Computed values

Pt2SSe3 (No. 6), isolated sheet, 1 layer thick by r2SCAN+rVV10 => cleaving energy 0.4 J/m2
TaSi2C3 (11-20) surface (No. 156), d_slab = 7.9 Å by DFT-PBEsol => average distance from each atom to its closest neighbor 1.874 angstrom, distance between the top and bottom atomic planes of the slab 6.551 angstrom, shortest interatomic contact 1.785 angstrom
beta-Ag2Te (P21/c), (010) surface, 6.6 Å film by DFT-r2SCAN => calculated band-gap energy 0.7 eV [experimental value: bulk Ag2Te (P21/c): band gap = 0.06 eV]
SnSb2Te4 (No. 166), isolated sheet, 2L by DFT-PBE => IP 4.7 eV
VNiF (No. 160) by PET-OMAD-S (machine-learned potential) => frequency of the lowest Γ-point optical mode (negative values denote imaginary frequencies) 135.5 cm^-1
Al3P2As (No. 119) by RPBE => calculated widest band gap in the vicinity of the Fermi level 1.522 eV, calculated E_gap (HOMO-LUMO) 1.522 eV
Zr3Ni3Sb4 (No. 220) by DFT-r2SCAN => unit-cell parameter a 9.093 angstrom [experimental value: a = 9.062 Å (295 K, diffraction)]
B2 MoW by SCAN => calculated band-gap energy 0.0 eV
TiNbGe2 (No. 38), Ag replacing Ti, 25% Ag doping by DFT-r2SCAN => DOS within ~0.4 eV of E_F 0.564 states/eV per atom
GeSi5N8 (No. 6), C replacing N (site 7 of 8), 1 in every 16 substituted by DFT-r2SCAN => substitution energy E_sub 3.5 eV
SnGe (P63mc), (10-10) surface, 7.5 Å film, hydrogen-capped by DFT-r2SCAN => centre-to-centre vertical distance between the film's highest and lowest atoms other than hydrogen 4.908 angstrom, minimum pair distance r_min (H atoms omitted) 2.632 angstrom
MnFeCo2 (010) surface (No. 71), d_slab = 8.1 Å by DFT-PBE => work function 4.8 eV